DFT results

We ran r2SCAN meta-GGA on YPd₂Sb [#194] and found that its N(E) within ~0.2 eV of EF is 0.581 states/eV per atom.
We ran HSE06 hybrid DFT on Zr₆PdIn [#139] (remark: doubtful: it includes the strain energy of another functional's geometry) and found that its formation energy per atom is -0.27 eV per atom.
We ran PBEsol+DMFT on Mg substituting for Mn in CrMnRh6 [P4/mmm] (1 in 4) and found that its highest long-lived on-site d-electron moment in the paramagnetic (PM) phase is 3.450 μB and its largest instantaneous d-shell magnetic moment is 3.663 μB.
We ran r2SCAN meta-GGA on the YCuZn(101̄0) surface [#189] (6.1-Å-thick slab) and found that its work function Φ is 3.02 eV.
When the Ba₂Cu₂O₃(1 0 0) surface [#12] (6.5-Å-thick slab) is calculated with HSE06 hybrid DFT, the ionization potential is 4.34 eV.
We ran DFT (PBEsol) on a substitutional Sn impurity at the Bi site (SnBi) (site 1 of 2) in rhombohedral barium bismuthate [#148] (1 in every 6 substituted) and found that its energy of substitution is -1.77 eV.
We ran HSE06+D3(BJ) on a sheet of Ta2Te2Se [C2/m] (2 layers) and found that its theoretical bandgap is 0.00 eV.
We ran r2SCAN+SOC on Ir₅Pt [#123] and found that its N(E) within ~0.2 eV of EF is 0.981 states/eV per atom.
When a neutral Al vacancy (next to 3 As and 1 P) in GaAl3PAs3 [Amm2] (64-atom cell) is calculated with HLE17, the theoretical largest gap near EF is 1.458 eV and the theoretical energy gap between occupied and unoccupied states is 0.000 eV.
When NaGdSe₂ [#166] is calculated with r2SCAN meta-GGA, the volume is 26.1 Å³/atom.
In experiments on Mg2GeO4 (Fd-3m), the volume is 10.01 Å³/atom (diffraction). When Mg2GeO4 [Pbam] is calculated with DFT-LDA, the volume is 9.4 Å³/atom.
When Ti4Ru2Fe4Ir2ZnGa3 [Fmm2] is calculated with MACE-MPA-0 (machine-learned potential), the modulus of rigidity (Hill average) is 92.54 GPa, the aggregate Young's modulus Y (VRH) is 239.1 GPa, the highest zone-center phonon frequency of the computed cell is 246.2 cm-1, the ΔH_mix relative to Ti₂RuFe₂IrGa₂ (P4̄m2) and Ti₂RuFe₂IrZn₂ (P4̄m2) is -1.124 meV atom⁻¹, the isotropic Poisson ratio (VRH) is 0.292 and the aggregate compressional wave velocity VP is 5.673 km s⁻¹.
We ran HSE06 hybrid DFT on the Ru₅Pt(112̄0) surface [#187] (5.4-Å-thick slab) and found that its theoretical bandgap is 0.00 eV.
We ran r2SCAN meta-GGA on a (110)-cut slab of Cr₃Pd₂ (thickness ≈ 8 Å, Fe substituted for the outermost Cr) (remark: doubtful) and found that its N(E) within ~0.2 eV of EF is 0.813 states/eV per atom, its degree of spin polarisation around EF is 33.58 % and its largest atomic spin magnetic moment is 3.574 μB.
We ran vdW-DF2 on MnAg₂Au₆Cu₂ [#12] and found that its N(E) within ~0.4 eV of EF is 0.319 states/eV per atom, its degree of spin polarisation around EF is -13.91 % and its largest atomic spin magnetic moment is 3.778 μB.
We ran HSE06 hybrid DFT on neutral interstitial S (Sᵢ) in ordered CdS₀.₈₇₅Se₀.₁₂₅ [#160] (48-site supercell, all Δμ = 0 relative to the elemental phases) (remark: doubtful: it includes the strain energy of another functional's geometry) and found that its E_f is 1.93 eV.
We ran HSE06 hybrid DFT on the Mg₄Zr₅(1 0 0) surface [#139] (9.4-Å-thick slab) and found that its theoretical bandgap is 0.00 eV.
When the CeGa₂(112̄0) surface [#191] (4.2-Å-thick slab) is calculated with DFT (PBEsol), the work function Φ is 3.94 eV.
We ran r2SCAN meta-GGA on neutral interstitial H (Hᵢ) in Sc₈C₃N [#166] (48-atom host supercell) and found that its max. displacement of host atoms is 0.021 angstrom.
We ran r2SCAN meta-GGA on the (100) surface of GeSiC2 [Ama2] (7.9 Å film) and found that its electron affinity χ is 4.71 eV.
When a neutral Ge vacancy (VGe) (site 2 of 5) in ordered Ge₀.₉₃₇₅Si₀.₀₆₂₅ [#42] (32-site supercell, μ_Ge at the Ge-rich limit) is calculated with r2SCAN meta-GGA (remark: doubtful), the E_f is 2.77 eV.
Measurements on Co (P63/mmc) find a work function of 5.2 eV (single crystal, (0001) face, angle-resolved photoemission). When the (0001) surface of cobalt (Co) [#191] (5.6-Å-thick slab) is calculated with HISS (remark: doubtful: the cells may be in different spin or electronic states, so their differences needn't come from the stated change), the work function Φ is 4.22 eV.
We ran HSEsol on Mg2ZnSb2 [P3m1] (remark: doubtful: the step to a band edge, which was taken from another method's bands, may not hold here) and found that its theoretical largest gap near EF is 0.231 eV and its theoretical energy gap between occupied and unoccupied states is 0.231 eV.
When an atomically thin sheet of Mo₂VSe₅Te is calculated with DFT (PBEsol) (remark: doubtful: the moment doesn't fit the electron count, so bands are partly filled on this k-mesh), the largest atomic spin magnetic moment is 0.614 μB.
We ran DFT (PBEsol) on the La₂RuZn₄(1 0 0) surface [#129] (3.5-Å-thick slab) and found that its surface energy per unit area is 1.25 J/m2.
We ran PET-OMAD-S (machine-learned potential) on CdSnBi₂ [#122] and found that its volume is 37.4 Å³/atom.
Experimentally, Zn2GeO4 (R-3) has a volume of 13.41 Å³/atom (diffraction). We ran r2SCAN+D3(BJ) on Zn2GeO4 [R-3] and found that its volume is 13.2 Å³/atom.
We ran r2SCAN meta-GGA on Ni substituting for Co (site 3 of 4) in CoPt [R3m] (25% Ni) and found that its N(E) within ~0.4 eV of EF is 0.973 states/eV per atom, its degree of spin polarisation around EF is -51.93 %, its net spin magnetic moment per cell is 7.62 μB and its largest atomic spin magnetic moment is 2.087 μB.
When a neutral Al vacancy (VAl) (site 5 of 5) in La₂AgAl₇ [#115] (30-atom host supercell) is calculated with r2SCAN meta-GGA, the average nearest-neighbor outward relaxation at the defect site is -0.278 angstrom and the max. displacement of host atoms is 0.474 angstrom.
When a substitutional Ni impurity at the Pt site (NiPt) in YPt₂B [#153] (1 in every 18 substituted) is calculated with HSE06 hybrid DFT, the theoretical energy gap between occupied and unoccupied states is 0.000 eV.
In experiments on undoped PbS0.5Se0.5 (alloy, Fm-3m), the band gap is 0.33 eV (300 K). When a substitutional N impurity at the S site (NS) (site 2 of 3) in ordered PbS₀.₅Se₀.₅ [#6] (1 in every 6 substituted) is calculated with optB88-vdW, the theoretical largest gap near EF is 0.276 eV and the theoretical energy gap between occupied and unoccupied states is 0.000 eV.
When cesium manganese chloride (CsMnCl₃) [#160] is calculated with BEEF-vdW, the largest atomic spin magnetic moment is 4.475 μB.